Simulation summary

| crystal | space group | system | method | mean atomic volume [Å3/atom] | observed |
|---|---|---|---|---|---|
| LuAcTe$_{3}$ | Cmcm, orthorhombic | - | HISS | 34.4 | - |
| Ca2BN2I | R-3m | - | DFT-r2SCAN | 20.2 | - |
| ZnAs | Pbca | at 16 GPa | DFT-r2SCAN | 16.6 | ZnAs (Pbca) at ambient pressure: volume 19.46 Å³/atom (100 K, diffraction) |
| Sc$_{3}$Se$_{2}$O$_{2}$ | C2/m, monoclinic | - | N12 | 16.0 | - |
| Sc$_{2}$S | I4/mmm, tetragonal | - | DFT-r2SCAN | 17.5 | - |
| ZnSrOS | P6$_{3}$mc, hexagonal | - | PET-MAD-S 1.6 (machine-learned potential) | 19.1 | - |
| NiSrSiGe$_{2}$ | Fmm2, orthorhombic | - | MACE-MPA-0 (machine-learned potential) | 18.9 | - |
| ZrNi2P2 | I4/mmm | - | HSE12s | 12.7 | - |
| Ga$_{2}$In$_{2}$N$_{3}$Sb | R3m, rhombohedral | at a pressure of 16 GPa | r2SCAN+SOC | 15.2 | - |
| smithsonite (ZnCO$_{3}$) | - | - | PET-MAD-S 1.6 (machine-learned potential) | 9.3 | volume 9.39 Å³/atom (diffraction) |
| PbSrBa$_{2}$Se$_{4}$ | P2/m, monoclinic | - | PET-MAD-S 1.6 (machine-learned potential) | 33.2 | - |
| W2Rh2CuAl3 | P4mm | - | HSE12s+SOC | 14.3 | - |
| Ti2CB | P-3m1 | - | DFT-PBEsol | 10.6 | - |
| TiZn$_{6}$O$_{8}$ | Fm$\bar{3}$m, cubic | +1.5% uniaxial deformation along [111] | PET-OMat-S (machine-learned potential) | 10.9 | - |
| ordered In$_{0.25}$Ga$_{0.25}$Al$_{0.5}$N | I$\bar{4}$, tetragonal | - | CHGNet 0.3.0 (machine-learned potential) | 12.1 | - |
| Cs₂ZnCl₃F₂ | Amm2 | - | HSE03 | 28.3 | - |